[AM05] Ge1 Na2 S4 Sr1 (R3c): lattice constant a = 23.717 Å, lattice parameter c = 6.944 Å; vs lab value: a = 23.543, c = 6.946 Å (296 K, diffraction)
[r²SCAN+rVV10] thiospinel ZnCr₂S₄: lattice constant a = 9.967 Å; vs lab value: a = 9.92 Å (spinel)
[r²SCAN+D4] Ir1 Sn2 (Fm3̄m): lattice constant a = 6.347 Å; vs lab value: a = 6.34 Å (cF12)
[BEEF-vdW] tetragonal Na3SbS4 (P-421c): lattice constant a = 7.208 Å, lattice parameter c = 7.403 Å; vs lab value: a = 7.16, c = 7.291 Å (tetragonal, powder, structural analysis from earlier work)
[RPBE] cubic Laves phase LaIr₂: lattice constant a = 7.784 Å; vs lab value: a = 7.688 Å (C15 Cu2Mg type)
[vdW-DF-cx] L12 ScAl₃: lattice constant a = 4.085 Å; vs lab value: a = 4.103 Å (L12 ordered cubic, 300 K)
[BLYP] As1 Se3 Tl3 (R3m) (remark: it relaxed far from the starting structure): lattice constant a = 10.609 Å, lattice parameter c = 8.747 Å; vs lab value: a = 9.8, c = 7.08 Å
[r²SCAN+D3] O1 Tl2 (R3̄m): lattice constant a = 3.517 Å, lattice parameter c = 38.538 Å; vs lab value: a = 3.516, c = 37.84 Å (anti-CdI2 polytype, rhombohedral)
[HSEsol] Cs1 Ge1 Se4 Sm1 (P2₁2₁2₁): lattice constant a = 6.735 Å, unit cell dimension b = 7.031 Å, lattice parameter c = 18.292 Å; vs lab value: a = 6.707, b = 7.067, c = 18.334 Å (298 K, diffraction, on the paper's own axes)
[BLYP] bcc Cs: lattice constant a = 6.291 Å; vs lab value: a = 6.141 Å (bcc)
[PBEsol] Cu3 K3 S7 Th2 (Cmcm): lattice constant a = 4.005 Å, unit cell dimension b = 14.057 Å, lattice parameter c = 24.358 Å
[HSE06] Mn1 O4 V2 (Fd3̄m): lattice constant a = 8.509 Å; vs lab value: a = 8.522 Å (cubic spinel, 298 K)
[PBEsol] zinc-blende ZnS: lattice constant a = 5.357 Å; vs lab value: a = 5.41 Å (cubic, 300 K)
[PBEsol] B3 Ni4 (Pnma): lattice constant a = 11.817 Å, unit cell dimension b = 2.982 Å, lattice parameter c = 6.494 Å; vs lab value: a = 11.954, b = 2.982, c = 6.568 Å (diffraction, on the paper's own axes)
[r²SCAN-L] zero-dimensional perovskite Cs₄PbBr₆ (R3̄c): lattice constant a = 13.764 Å, lattice parameter c = 17.340 Å; vs lab value: a = 13.722, c = 17.299 Å (293 K, diffraction)
[RPBE] Cl1 F6 Na3 Sn2 (R3̄c): lattice constant a = 6.037 Å, lattice parameter c = 46.947 Å; vs lab value: a = 5.741, c = 43.503 Å (296 K, X-ray diffraction)
[r²SCAN+rVV10] CdI2-type VCl₂ (P3̄m1): lattice constant a = 3.543 Å, lattice parameter c = 5.820 Å; vs lab value: a = 3.6, c = 5.84 Å (CdI2 type, 298 K)
[HSE06] α-TeO₂: lattice constant a = 4.886 Å, lattice parameter c = 7.719 Å; vs lab value: a = 4.81, c = 7.613 Å (paratellurite, tetragonal)
[r²SCAN+D3] B1 HfC: lattice constant a = 4.627 Å; vs lab value: a = 4.64 Å (powder, X-ray diffraction)
[SCAN] MnP-type PdGe: lattice constant a = 5.736 Å, unit cell dimension b = 3.550 Å, lattice parameter c = 6.219 Å; vs lab value: a = 5.782, b = 3.481, c = 6.259 Å (diffraction, on the paper's own axes)
[BLYP] Br3 In1 (C2/m) (remark: it relaxed far from the starting structure): lattice constant a = 7.127 Å, unit cell dimension b = 12.346 Å, lattice parameter c = 11.697 Å, beta = 101.13 degrees; vs lab value: a = 6.646, b = 11.641, c = 6.633 Å (diffraction, on the paper's own axes)
[r²SCANh] Al1 Ca2 Nb1 O6 (P2₁/c): lattice constant a = 5.349 Å, unit cell dimension b = 5.412 Å, lattice parameter c = 9.277 Å, beta = 125.08 degrees; vs lab value: a = 5.378, b = 5.416 Å (diffraction, on the paper's own axes)
[MS2] Au1 Hf2 (I4/mmm): lattice constant a = 3.205 Å, lattice parameter c = 11.530 Å; vs lab value: a = 3.231, c = 11.606 Å (C11b)
[optB86b-vdW] antifluorite K₂Se (Fm3̄m): lattice constant a = 7.633 Å; vs lab value: a = 7.68 Å (fluorite, X-ray diffraction)
[r²SCAN+D4] Cr1 F3 (R3̄c): lattice constant a = 4.894 Å, lattice parameter c = 13.259 Å; vs lab value: a = 4.98, c = 13.22 Å (trigonal)
[rVV10] Cd1 Cs1 Gd1 Se3 (Cmcm): lattice constant a = 4.342 Å, unit cell dimension b = 15.809 Å, lattice parameter c = 11.284 Å; vs lab value: a = 4.278, b = 15.832, c = 11.155 Å (153 K, diffraction, on the paper's own axes)
[r²SCAN+rVV10] tetragonal CsPb₂Br₅ (I4/mcm): lattice constant a = 8.452 Å, lattice parameter c = 14.983 Å; vs lab value: a = 8.493, c = 15.179 Å (layered tetragonal, single crystal, 300 K, single-crystal XRD)
[r2SCAN] tetragonal TiRh: lattice constant a = 2.945 Å, lattice parameter c = 3.395 Å; vs lab value: a = 2.988, c = 3.35 Å (diffraction)
[r²SCAN+rVV10] Au1 Cl4 Rb1 (C2/c): lattice constant a = 12.205 Å, unit cell dimension b = 5.757 Å, lattice parameter c = 9.778 Å, beta = 100.93 degrees; vs lab value: b = 5.902 Å (crystal structure determination, on the paper's own axes)
[AM05] BaSO4 (Pnma): lattice constant a = 8.906 Å, unit cell dimension b = 5.476 Å, lattice parameter c = 7.188 Å; vs lab value: a = 8.881 Å (synchrotron powder XRD, on the paper's own axes)
[RPBE] Gd1 Rh2 (Fd3̄m): lattice constant a = 7.634 Å; vs lab value: a = 7.514 Å (MgCu2 type, Gd-rich sample)
[RPBE] hcp Er: lattice constant a = 3.632 Å, lattice parameter c = 5.644 Å; vs lab value: a = 3.561, c = 5.593 Å (hcp, 298 K)